Compound & Symmetry & Case & Theory & Remark & Result & lab value \\
\hline
beta-TeO2 & - & - & HSE06+D3 & - & calculated smallest direct gap 3.34 eV; calculated band gap with SOC 3.26 eV; volumetric mass density 5.89 g/cm³; E_compound − E_competing phases -62 meV per atom & optical gap = 3.7 eV (optical absorption), density = 5.9 g/cm³ (orthorhombic, 298 K) \\
scandium tantalum carbide ScTa4C4 & I4/m, No. 87 & - & isotropic Eliashberg theory in r²SCAN & - & r2SCAN-based critical temperature within the isotropic Migdal–Eliashberg formalism 0.0 K & - \\
zinc-blende GaN & F-43m & temperature: 300, grain: 2 & Boltzmann equation in r²SCAN & - & directionally averaged lattice thermal conductivity κL at 300 K from the r2SCAN phonon BTE 223.79 W/mK; smallest eigenvalue of the κL tensor at 300 K (r2SCAN-BTE) 223.79 W/mK; ratio of maximum to minimum directional lattice thermal conductivity at 300 K from the Boltzmann transport equation with the r2SCAN functional 1.00; r2SCAN Boltzmann-equation mean phonon linewidth relative to frequency at 300 K 0.16 %; wave-like tunneling fraction of the lattice thermal conductivity at 300 K from the Boltzmann transport equation with r2SCAN 0.55 %; average lattice thermal conductivity at 300 K for a grain size of 2 nm (BTE, r2SCAN) 3.28 W/mK & GaN (phase not stated): thermal conductivity = 2.1 W/(cm K) (298 K, high-quality single crystal) \\
K2NiF4-type Sr2MnO4 & - & - & r²SCAN+U & - & mean atomic volume 13 A^3/atom & volume = 12.80 Å³/atom (diffraction) \\
magnesium nickel oxide Mg2NiO3 & C2/m, No. 12 & - & r²SCAN+U & - & mean atomic volume 9 A^3/atom & - \\
TlSe-type TlInS2 & - & temperature: 300, bands: hse06, carriers: electrons, doping: 19 & AMSET without the carriers' screening of phonons (r²SCAN's bands fitted to HSE06's, with spin-orbit coupling) & - & S (AMSET, ne = 10¹⁹ cm⁻³, T = 300 K) -198 uV/K; n-type PF_max at 300 K calculated with AMSET 1.8 μW/(cm K²); AMSET power factor at 300 K and optimal electron doping along the most favourable axis 3.5 μW/(cm K²); n-type power factor anisotropy at 300 K (AMSET, best-axis peak over worst-axis value at the same doping) 3.6; peak n-type ZT at 300 K with an assumed lattice thermal conductivity 0.05 & - \\
NaGa3N3H(0001) & R3m, No. 160 & - & DFT-r2SCAN & - & specific surface energy 0.9 J m⁻² & - \\
La3YCr4O16 & P1 & - & r²SCAN+U & the magnetic order is undecided & total magnetic moment per atom 0.0 μB per atom & - \\
silver platinum oxide Ag2PtO3 & C2/m, No. 12 & - & DFT-HSE06 & - & calculated energy gap 1.1 eV & - \\
BaLa2O4 & Pnma & - & PBE0 & without LO-TO splitting & ω_max(Γ) 548 cm^-1 & - \\
manganese gallium silicide MnGaSi & I4/mmm, No. 139 & - & DFT-r2SCAN & - & λ × mean-squared phonon energy from r2SCAN (SOC correction included, if any) 221 meV²; r2SCAN logarithmically averaged phonon energy ħω_log, with the spin-orbit coupling correction if any 20.2 meV & - \\
LiSr6Al6SbO18 & R-3, No. 148 & - & DFT-r2SCAN & - & shear modulus μ 33 GPa; Young modulus 86 GPa & - \\
Be2SiO4 & R-3 & temperature: 300 & Boltzmann equation in the hybrid HSE06 & - & orientationally averaged κph at T = 300 K from the BTE with HSE06 force constants 61.24 W/mK; lattice thermal conductivity along the least conductive direction at 300 K (BTE, HSE06) 51.14 W/mK; ratio of κL along the most conductive direction to that along the least conductive at 300 K (Boltzmann transport, HSE06) 1.59; mean relative phonon linewidth at 300 K (BTE, HSE06) 0.31 %; wave-like tunneling fraction of κL at 300 K from the Boltzmann transport equation with HSE06 1.34 % & - \\
KNaAl2Sb8 & Pmn21 & - & r²SCAN+rVV10 & - & shear modulus μ 17 GPa; Young modulus 42 GPa & - \\
lanthanum bismuth oxide LaBiO4 & C2/c, No. 15 & - & DFT-r2SCAN & - & enthalpy of formation -2.2 eV/atom & - \\
Li2Si2O5 & Imm2, No. 44 & - & DFT-HSE06 & - & calculated energy gap 6.4 eV & - \\
scandium nickel sulfide Sc2NiS & Cmcm, No. 63 & - & DFT-r2SCAN & - & enthalpy of formation -1.3 eV/atom & - \\
thallium indium selenide Tl3InSe4 & I-42m, No. 121 & temperature: 300 & r²SCAN+rVV10 & - & phonon thermal conductivity κph in the direction where it is highest, from the Boltzmann equation with r2SCAN at 300 K 0.96 W/mK; directionally averaged lattice thermal conductivity κl at 300 K for a monoisotopic composition (Peierls–Boltzmann equation, r2SCAN) 0.54 W/mK; 4ph scattering rate Γ_4ph normalised by the total rate for heat-carrying modes at 300 K (BTE with r2SCAN force constants) 34.9 %; thermal-conductivity-weighted median phonon mean free path at 300 K from r2SCAN BTE calculations 3.5 nm; phononic thermal conductivity κph parallel to the crystallographic a axis at 300 K from the BTE at the r2SCAN level 0.33 W/mK; lattice thermal conductivity along the b axis at 300 K (BTE, r2SCAN) 0.33 W/mK & - \\
scheelite-type RbTcO4 & I41/a & temperature: 300 & Boltzmann equation in r²SCAN & - & r2SCAN Boltzmann-equation mean phonon linewidth relative to frequency at 300 K 14.04 % & - \\
NaFePO4 & P2_1/c, No. 14 & - & r²SCAN+U & - & total magnetic moment per atom 0.0 μB per atom & - \\
magnesium gallium aluminum oxide MgGaAlO4 & Imma, No. 74 & - & DD-RSH-CAM with spin-orbit coupling & - & calculated energy gap 7.2 eV & - \\
cristobalite-type BPO4 & I-4 & (100) surface & DFT-r2SCAN & - & specific surface energy 0.8 J m⁻² & - \\
ordered Rb0.75Li0.25F & R-3c, No. 167 & - & BSE on r²SCAN & - & Li K-edge XLD 19.60 Mb; energy of the first Li K-edge peak below the conduction band minimum (BSE) 2.7 eV & - \\
intermetallic Sc2Zr & Cmcm, No. 63 & start: r²SCAN & G0W0 from r²SCAN & - & hot-electron lifetime at 2 eV (G0W0) 3.5 fs; G0W0 electron inelastic mean free path at 2 eV 0.7 nm; G0W0 hole lifetime at 2 eV 1.6 fs; hot-hole inelastic mean free path λh at 2 eV from one-shot GW 0.6 nm; G0W0 electron inelastic mean free path at 5 eV 0.2 nm & - \\
mercury platinum telluride HgPt2Te3 & P-3m1, No. 164 & - & r²SCAN+rVV10 & - & enthalpy of formation -0.4 eV/atom & - \\
ordered Sn0.75Ge0.25O & P4mm, No. 99 & - & r²SCAN with the gap of HSE06, with independent particles & - & k_film(248 nm) 1.73; Re(ñ) of the film at 248 nm 2.51 & - \\
bismuth antimonide BiSb & P4/mmm, No. 123 & - & r²SCAN+rVV10 & - & mean atomic volume 32 A^3/atom & - \\
Rb2Tl2HgMn5Te8 & Pba2, No. 32 & - & DFT-HSE06 & - & calculated band gap with SOC 1.60 eV & - \\
samarium tantalum oxide Sm6TaO12 & R-3, No. 148 & - & r²SCAN, with PBEsol's ε∞ & - & static k value 22 & - \\
Ni3CdZn2Al12 & P4/mmm & (001) surface, no spin & DFT-r2SCAN & - & workfunction 3.8 eV & - \\
lanthanum titanium oxide La2Ti4O11 & P2_1, No. 4 & - & HSEsol & - & enthalpy of formation -3.4 eV/atom & - \\
Na4MgGa10Ge(N3)4N12 & Cmc21 & - & DFT-HSE06 & - & calculated energy gap 3.1 eV & - \\